First-principles data

* Au-Ag-Sn compound AuAg4Sn (space group C2/m, monoclinic): PBEsol lowest optical phonon at the zone centre (negative if imaginary) 60.29 cm⁻¹
* ScTaN2 (space group P63/mmc): HSE06 formation energy -1.81 eV/atom
* Sr6S5Se (space group C2/m, monoclinic), (001) plane strained biaxially by +2.25%: TASK calculated band gap 3.88 eV
* nickel mononitride (NiN) (space group F-43m, cubic), in the MnN lattice: LDA (VWN) density of states within about 0.2 eV of the Fermi level 0.861 states/eV per atom, mean Fermi velocity 5.013 10⁵ m/s, largest spin moment on one atom 0.000 μB
* BaZn3Ga (space group I4mm): PET-OMAD-S (machine-learned potential) formation energy -0.26 eV/atom
* Ca2AgAu4Sb3 (calcium silver gold antimonide) (space group P-4m2, tetragonal): PET-MAD-S 1.6 (machine-learned potential) elastic constant C44 9.19 GPa, Poisson's ratio (Hill average) 0.403, longitudinal speed of sound in a polycrystal 3.063 km/s, transverse speed of sound in a polycrystal 1.237 km/s, elastic Debye temperature 145.0 K
* Cs2H2FCl3 (space group Fmm2, orthorhombic), -2.4% uniaxial deformation along [100]: AM05 energy relative to the unstrained cell 0.867 meV/atom, uniaxial stress, positive in tension -0.345 GPa
* BaWAs3 (barium tungsten arsenide) (space group C2/m, monoclinic): r²SCAN+SOC calculated band gap 0.00 eV
* Cd3Hg2Zn2Se7 (cadmium mercury zinc selenide) (space group R3m, rhombohedral): PET-OMat-S (machine-learned potential) volume 28.3 Å³/atom
* Mg2PbGeSb4 (space group I-4, tetragonal): MACE-MPA-0 (machine-learned potential) bulk modulus 41 GPa
* Ag2CdTiS2Se2 (space group Fmm2): PBEsol (remark: without LO-TO splitting) highest zone-center phonon 396 cm-1
* BiGaF6 (space group R-3): optB88-vdW calculated band gap 4.69 eV
* Ca4H6BrCl (space group C2/m, monoclinic), (010) plane strained biaxially by -0.75%: PBEsol energy relative to the unstrained cell 0.473 meV/atom, mean in-plane stress, positive in tension -0.735 GPa
* K2MgH3F (space group Immm), +2% biaxial strain in the (001) plane: LDA volume 14.8 Å³/atom
* Ca6Se3O2 (space group C2/m, monoclinic): r2SCAN formation energy -2.22 eV/atom
* Rh-Ir compound RhIr (space group P-3m1, trigonal): PBEsol resistivity times mean free path, ρλ (in the basal plane) 4.643 10⁻¹⁶ Ω m², resistivity times mean free path, ρλ (along c) 2.845 10⁻¹⁶ Ω m²
* GeSi2 (space group Imma, orthorhombic), (001) plane strained biaxially by -2%: Tersoff (force field) energy relative to the unstrained cell 7.869 meV/atom, mean in-plane stress, positive in tension -3.063 GPa
* spinel trisilicon tetranitride: HSE06 calculated band gap 4.79 eV [expt.: band gap 5.05 eV (γ, spinel, direct)]
* GaAl3N3As (space group P3m1, trigonal): BEEF-vdW density of states within about 0.2 eV of the Fermi level 0.140 states/eV per atom
* ScPt5P (scandium platinum phosphide) (space group P4/mmm, tetragonal): HSE06 density of states within about 0.2 eV of the Fermi level 0.127 states/eV per atom, shear modulus (Hill average) 77.60 GPa, Young's modulus (Hill average) 209.3 GPa, elastic constant C11 328.9 GPa, elastic constant C12 215.7 GPa, elastic constant C13 148.9 GPa
* KBiS2 (space group R3m), at 3 GPa: GW (G0W0@r²SCAN) calculated smallest direct gap 2.613 eV [expt.: KBiS2 (alloy, Fm-3m) at ambient pressure: band gap 1.23 eV (diffuse reflectance)]
* ZnGaAlSeS2Te (space group P1, triclinic): HSE06 formation energy -0.83 eV/atom
* PtTeO4 (space group I-4, tetragonal): optB86b-vdW (remark: doubtful: the gap is so narrow that the bands may be inverted) electron effective mass 0.61 m_e
* Ta3Sn2PbSe6 (tantalum tin lead selenide) (space group P-62m, hexagonal): HSE06 formation energy -0.71 eV/atom
* KTlO2 (potassium thallium oxide) (space group P6_3/mmc, hexagonal): PBEsol calculated band gap 0.99 eV
* NaTlSe2S (space group Cm, monoclinic): PBEsol formation energy -0.39 eV/atom
* Cs5AuO2Se (space group P4/mmm, tetragonal): r²SCAN+D4 formation energy -1.18 eV/atom
* Sc-In-Al compound ScIn2Al (space group P4/mmm, tetragonal): PBEsol formation energy -0.36 eV/atom
* Al3TaO7 (aluminum tantalum oxide) (space group C222_1, orthorhombic): HSE06 calculated smallest direct gap 4.572 eV
* Hg4SSeTe2 (space group P-42m, tetragonal): PET-OMAD-S (machine-learned potential) formation energy -0.15 eV/atom
* lanthanum diarsenide (LaAs2) (space group P2_1/m, monoclinic): PBEsol mean distance from the La site to its 9 nearest neighbours 3.126 Å
* V4Au (space group I4/m): r2SCAN lowest optical phonon at the zone centre (negative if imaginary) 140.4 cm⁻¹